First-principles data

When ordered Cd₀.₅Hg₀.₅Se [P4̄m2, #115] is calculated with Stillinger-Weber (force field), the volume is 27.9 Å³ per atom.
We ran PBE+D4 on B1 gallium arsenide and found that its volume is 18.7 Å³ per atom. In the lab, GaAs (F-43m) shows a volume of 22.59 Å³/atom (diffraction).
We ran MACE-MPA-0 (machine-learned potential) on La₂NiP₂Se [P6̄m2, #187] and found that its volume is 31.0 Å³ per atom.
When TiGaSb [Fdd2, #43] ((010)-plane biaxial strain: +0.8%) is calculated with DFT (PBEsol), the volume is 18.2 Å³ per atom.
When Ti₂Ta₂NbVC₆ [Amm2, #38] (uniaxial strain ε = -3% along [001]) is calculated with DFT (PBEsol), the volume is 10.1 Å³ per atom.
We ran WC on Ag2PdO2 [Immm] (at 8 GPa) and found that its volume is 12.6 Å³ per atom. Experimentally, Ag2PdO2 (Immm) at ambient pressure has a volume of 13.56 Å³/atom (diffraction).
When Fe₂Co₂PtNi₃ [Pmm2, #25] (uniaxial strain ε = -0.8% along [100]) is calculated with SevenNet-0 (machine-learned potential), the volume is 11.7 Å³ per atom.
We ran GFN1-xTB (tight binding) on ordered W₀.₅Mo₀.₅Se₂ [P3̄m1, #164] ((0001)-plane biaxial strain: +1.5%) and found that its volume is 19.8 Å³ per atom.
We ran EAM (force field) on Co₃Ni₄Cu₃ [P3m1, #156] ((0001)-plane biaxial strain: -1%) and found that its volume is 11.2 Å³ per atom.
When M'-type yttrium tantalate ((100)-plane biaxial strain: +1.5%) is calculated with DFT (PBEsol), the volume is 12.3 Å³ per atom. In the lab, unstrained YTaO4 (P2/c) shows a volume of 12.21 Å³/atom (diffraction).
When SnSi₄CGe₄ [R3m, #160] is calculated with MS2, the volume is 20.4 Å³ per atom.
When CaZn₂O₃ [P3m1, #156] is calculated with SevenNet-0 (machine-learned potential), the volume is 14.2 Å³ per atom.
When Al₂GaP₃ [Imm2, #44] is calculated with DFT (PBEsol), the volume is 20.4 Å³ per atom.
When SrYGaO₄ [I4mm, #107] (at 4 gigapascals) is calculated with PET-MAD-S 1.6 (machine-learned potential), the volume is 12.2 Å³ per atom.
When Ge₅C₇ [Cm, #8] (at 2 gigapascals) is calculated with r2SCAN meta-GGA, the volume is 12.0 Å³ per atom.
We ran SevenNet-l3i5 (machine-learned potential) on MgCo₆Ge₆ [P6/mmm, #191] ((101̄0)-plane biaxial strain: +0.5%) and found that its volume is 13.3 Å³ per atom. When unstrained MgCo6Ge6 (P6/mmm) is measured, the volume is 13.27 Å³/atom (diffraction).